Calculated properties

Q: What does PBE+D3(BJ) give for 1T-niobium diselenide?
A: The lowest zone-center optical phonon frequency (negative if imaginary) is 150.2 cm⁻¹.

Q: What does PBEsol give for La3Ru4Fe4B6 in Fmm2 (+3% shear, axes [010] and [100])?
A: The average nearest-neighbour interatomic distance is 2.222 angstrom, the minimum first-shell distance around Ru is 2.163 angstrom and the d_max from Ru to its first coordination shell is 2.258 angstrom.

Task: estimate the PBE result for zinc-blende SiGe in F-43m (-1.2% biaxial strain in the (110) plane).
Answer: density 3.855 g/cm^3, average nearest-neighbour interatomic distance 2.409 angstrom, minimum first-shell distance around Si 2.409 angstrom, d_max from Si to its first coordination shell 2.422 angstrom and relative change in the (110) interplanar spacing 0.568 %

Task: estimate the PBEsol result for W2NbGeSi5 in I4mm.
Answer: density 8.911 g/cm^3, average nearest-neighbour interatomic distance 2.622 angstrom, lattice parameter a 3.231 angstrom, c 24.04 angstrom and mean distance between the niobium site and the 10 closest atoms 2.689 angstrom

Q: What does PET-OMat-S (machine-learned potential) give for ErYAgCd in F-43m?
A: The incompressibility is 60 GPa.

Task: estimate the PBE+D3(BJ) result for chalcopyrite cadmium tin arsenide.
Answer: volume per atom 28.1 Å³/atom

Q: What does PBEsol give for W3Mn3B4 in Amm2 (under uniaxial strain of +2% in the [001] direction)?
A: The net magnetization is 0.49 μB/atom.

When Pd0.5Co0.5 (alloy) is measured, the band gap is 0 eV (metallic, no gap).
Task: estimate the SCAN result for CoPd in Pmm2 (NM calculation).
Answer: theoretical Eg 0.00 eV

Q: What does LDA give for K3BrI2 in P4/mmm?
A: The volume per atom is 33.2 Å³/atom.

Q: What does LAK give for Pd2Ni2GeSi3 in Pm (biaxial ε∥ = -0.5%, (001) plane)?
A: The electronic DOS in a window of about ±0.2 eV centered on the Fermi energy is 0.319 states/eV per atom.

Task: estimate the PBE result for Ag6SnSb in Pmm2 (+3% biaxial strain parallel to (001), zero out-of-plane strain).
Answer: theoretical Eg 0.00 eV

Q: What does PBEsol give for cubic Laves phase YCo2 in Fd-3m (remark: without LO-TO splitting)?
A: The highest-frequency Γ mode without LO–TO splitting is 250 cm⁻¹.

Task: estimate the PBE result for MgAl2N2F2 in F-43m.
Answer: orientationally averaged effective hole mass (harmonic average) 0.751 m0

When unstrained BaTiO3 (tetragonal perovskite, P4mm) is measured, the highest zone-centre phonon is 520 cm⁻¹ (powder, 300 K, Raman spectroscopy).
Task: estimate the PBEsol result for BaTiO3 in Pm-3m (on the lattice of SrTiO3) (remark: without LO-TO splitting).
Answer: highest-frequency Γ mode without LO–TO splitting 517 cm⁻¹

Q: What does PBE give for Cu2BiSb in P-6m2?
A: The volume per atom is 20.8 Å³/atom.

Q: What does PBEsol give for AgBiO2 in C2/m?
A: The relative total energy (P4mm phase taken as zero) is -167.6 meV per atom.

Q: What does LDA (VWN)+SOC give for ZrPt3Se8 in P2/m (biaxial ε∥ = +1.6%, (001) plane)?
A: The electronic DOS in a window of about ±0.4 eV centered on the Fermi energy is 0.298 states/eV per atom.

Q: What does LDA give for EuGe2-type calcium disilicide?
A: The lowest zone-center optical phonon frequency (negative if imaginary) is 193.2 cm⁻¹.

Task: estimate the PBEsol result for Ga3AlAsSb3 in R3m.
Answer: volume per atom 27.1 Å³/atom

Q: What does SevenNet-0+D3(BJ) (machine-learned potential) give for ScCu3Ga2O6 in C2/m?
A: The incompressibility is 142 GPa.

Task: estimate the r²SCAN result for indium monosulfide in Pnnm (+4.5% shear, axes [100] and [001]).
Answer: strain-induced change in total energy 3.099 meV per atom and shearing stress 0.875 GPa

Task: estimate the PBE result for Tl2Au2SnS4 in Ibam.
Answer: theoretical Eg 1.11 eV

Task: estimate the PBEsol result for aluminium niobate in Imm2 (biaxial ε∥ = +3%, (001) plane) (remark: doubtful).
Answer: orientationally averaged effective hole mass (harmonic average) 2.931 m0

Task: estimate the WC result for NiAs-type MoN in P63/mmc.
Answer: electronic DOS in a window of about ±0.2 eV centered on the Fermi energy 0.474 states/eV per atom and mean carrier speed at the Fermi energy 6.984 10⁵ m/s

Task: estimate the PBEsol result for ordered ZnSe0.25S0.75 in P-43m.
Answer: Hill-averaged shear modulus GH 32.85 GPa, isotropic Young's modulus in the Voigt–Reuss–Hill (VRH) scheme 86.26 GPa, elastic stiffness c11 103.7 GPa, elastic stiffness c12 63.45 GPa and elastic stiffness c44 45.66 GPa

Task: estimate the WC result for ZrW2MoN4 in P3m1 (under uniaxial strain of +3% in the [11-20] direction).
Answer: electronic DOS in a window of about ±0.2 eV centered on the Fermi energy 0.394 states/eV per atom

Q: What does PBE give for HfVO4 in P21/c (remark: doubtful: it includes the strain energy of another functional's geometry)?
A: The formation energy from the elements is -2.91 eV per atom.

Task: estimate the r²SCAN+D3(BJ) result for ordered Sb2S1.5Te1.5 in C2/m (biaxial ε∥ = -1%, (001) plane).
Answer: strain-induced change in total energy 1.154 meV per atom and direction-averaged in-plane stress σip (positive for tension) -0.643 GPa

Q: What does PET-MAD-S 1.6 (machine-learned potential) give for Ti8C5 in R-3m (biaxial ε∥ = +1.5%, (0001) plane)?
A: The strain-induced change in total energy is 6.521 meV per atom and the direction-averaged in-plane stress σip (positive for tension) is 5.616 GPa.

Q: What does PBEsol give for ordered ZnS0.5Se0.5 in P-4m2 (+1.5% biaxial strain parallel to (001), zero out-of-plane strain)?
A: The theoretical Eg (direct) is 1.250 eV.

As measured, unstrained SiC (α, wurtzite, P63mc) has an electron mass of 0.6 m_e.
Q: What does WC give for 21R-silicon carbide in R3m (biaxial ε∥ = -0.8%, (10-10) plane)?
A: The CBM effective mass is 0.44 m0.

Task: estimate the r²SCAN+SOC result for SnSi2CGe2 in P3m1.
Answer: formation energy from the elements 0.25 eV per atom